First-principles data

Within AM05, a neutral Te-on-Bi antisite in In4BiTe3 (I4/mmm) (32-atom cell, from the pure elements) (remark: doubtful: it includes the strain energy of another functional's geometry) is found to have an E_form of -0.63 eV.
HfVO4 (P21/c, No. 14) was studied in r2SCAN, where its lattice parameter a equals 4.880 Å, its lattice parameter b equals 5.221 Å, its length of lattice vector c equals 10.05 Å, its volumetric mass density equals 7.637 g/cc, its mean NN distance equals 1.921 Å and its conventional unit-cell parameter β equals 94.49 degrees.
The Zn_{Ga} defect (site 1 of 3) in In3Ga3As2Sb4 (Pmm2, No. 25) (1 out of 6) was studied in PET-MAD-S 1.6 (machine-learned potential), where its energy of substitution equals 0.34 eV.
Within r2SCAN, ZrRu (Cmcm) is found to have an atomic volume of 17.6 Å3/atom. As measured, ZrRu (Pm-3m) has a volume of 17.21 Å³/atom (diffraction).